chalcopyrite ZnSnP2 (I-42d), (001) surface
functional: r2SCAN
surface energy: 0.86 J/m²

Pt2Te3 (P6_3/mmc, no. 194)
functional: LDA
magnetic moment: 0.00 μB per atom

BaCu (P63/mmc), (0001) surface
functional: r²SCAN+rVV10
work function: 2.59 eV
expt.: BaCu (P63/mmc): work function 2.5 eV

chalcopyrite ZnGeN2, carriers: electrons
functional: PBEsol, with the gap widened to HSE06's
electronic permittivity with the gap widened to HSE06's: 5.3
static permittivity with the gap widened to HSE06's: 10.0

Mg2Hf2Te4IBr3 (P3m1, no. 156)
functional: r²SCAN+rVV10
bulk modulus: 23 GPa

KAgS (Pnma, no. 62)
functional: r²SCAN+rVV10
density: 3.25 g/cm³
energy above competing phases: 18 meV/atom
cohesive energy: 3.16 eV/atom

In4GaN5 (P21)
functional: r²SCAN with the gap of HSE06, with independent particles
film's extinction coefficient k at 193 nm: 1.23
film's refractive index n at 193 nm: 2.24

TiMo2ZnC2 (P6_3/mmc, no. 194)
functional: r2SCAN
density: 7.58 g/cm³
energy above competing phases: 26 meV/atom
cohesive energy: 5.86 eV/atom
states at Fermi level: 0.30 per eV per atom

CdZnTeS (P3m1, no. 156), temperature: 300
functional: Boltzmann equation in r²SCAN
mean lattice thermal conductivity in r2SCAN at 300 K: 10.6 W/(m K)
lattice thermal conductivity in its worst direction at 300 K by the Boltzmann equation in r2SCAN: 9.04 W/(m K)
ratio of the best direction's lattice thermal conductivity to the worst's at 300 K by the Boltzmann equation in r2SCAN: 1.26
mean width of the phonons, as a share of their frequency, at 300 K by the Boltzmann equation in r2SCAN: 1.08 %
share of the lattice thermal conductivity that is tunnelling between modes at 300 K by the Boltzmann equation in r2SCAN: 0.32 %

Nb2CH (P-3m1, no. 164), spin-orbit: if heavy
functional: phonons alone in r²SCAN, at 300 K
phonon-limited resistivity at 300 K in r2SCAN, with any correction for spin-orbit coupling: 12.69 μΩ cm
mean free path of electrons at 300 K in r2SCAN, with any correction for spin-orbit coupling: 9.3 nm

CdIr2Se4 (P-3m1, no. 164)
functional: HSE06
lattice thermal conductivity in its best direction at 300 K by the Boltzmann equation in HSE06: 1.86 W/(m K)
share of the lattice thermal conductivity in HSE06 at 300 K that is left in grains of 50 nm: 78 %

SrCu2O3 (Cmmm, no. 65)
functional: r²SCAN+U
density: 5.50 g/cm³
energy above competing phases: 10 meV/atom

pyrochlore Y2Ti2O7 (Fd-3m, no. 227)
functional: r2SCAN
remark: without LO-TO splitting
highest zone-center phonon: 785 cm⁻¹

Ba3La2Te10 (I4/mmm)
functional: r²SCAN, from the optical spectrum
plasma energy of the free electrons: 4.78 eV

TiAg2 (P-3m1)
functional: optB86b-vdW
density: 8.61 g/cm³
energy above competing phases: 122 meV/atom
states at Fermi level: 0.97 per eV per atom

HfZr2TiReOs3 (P4mm, no. 99)
functional: linear response in PBEsol, with spin-orbit coupling
electron-phonon coupling λ, with spin-orbit coupling: 0.39

Tl3InTe4 (I-42m, no. 121)
functional: r²SCAN+rVV10
calculated band gap: 0.11 eV

SiSF8 (R3m, no. 160), (10-11) face
functional: r²SCAN+rVV10
surface energy: 0.18 J/m²

RhIr2Sn3 (Pnma, no. 62)
functional: r2SCAN
shear modulus: 54 GPa
Young's modulus: 144 GPa

CsPrS2 (R-3m, no. 166)
functional: HSE06
remark: 4f levels left out
calculated band gap: 3.01 eV

ZnAl2SiAs4 (I-42m), temperature: 300, grain: 20, mass of: Zn, mass: 27.0
functional: Boltzmann equation in r²SCAN, with Zn's mass set to 27
mean lattice thermal conductivity at 300 K by the Boltzmann equation in r2SCAN, with one element's mass changed: 57.37 W/(m K)
lattice thermal conductivity in its best direction at 300 K by the Boltzmann equation in r2SCAN, with one element's mass changed: 58.56 W/(m K)
lattice thermal conductivity in its worst direction at 300 K by the Boltzmann equation in r2SCAN, with one element's mass changed: 56.77 W/(m K)
ratio of the best direction's lattice thermal conductivity to the worst's at 300 K by the Boltzmann equation in r2SCAN, with one element's mass changed: 1.03
mean lattice thermal conductivity with one isotope of each element at 300 K by the Boltzmann equation in r2SCAN, with one element's mass changed: 57.83 W/(m K)
mean width of the phonons, as a share of their frequency, at 300 K by the Boltzmann equation in r2SCAN, with one element's mass changed: 0.40 %

K2TlAsTe3 (P2_13, no. 198)
functional: r²SCAN+rVV10
density: 4.88 g/cm³
energy above competing phases: 13 meV/atom
cohesive energy: 2.76 eV/atom

Ba5Ta4O15 (P-3m1, no. 164)
functional: r²SCANh
magnetic moment: 0.00 μB per atom

2H-CuAlO2 (P63/mmc), temperature: 300
functional: Boltzmann equation in the hybrid HSE06
mean lattice thermal conductivity at 300 K by the Boltzmann equation in HSE06: 61.39 W/(m K)
lattice thermal conductivity in its worst direction at 300 K by the Boltzmann equation in HSE06: 51.57 W/(m K)
ratio of the best direction's lattice thermal conductivity to the worst's at 300 K by the Boltzmann equation in HSE06: 1.57
mean width of the phonons, as a share of their frequency, at 300 K by the Boltzmann equation in HSE06: 0.84 %
share of the lattice thermal conductivity that is tunnelling between modes at 300 K by the Boltzmann equation in HSE06: 0.38 %
expt.: CuAlO2 (delafossite, R-3m): thermal conductivity 3.5 W/(m K) (298 K)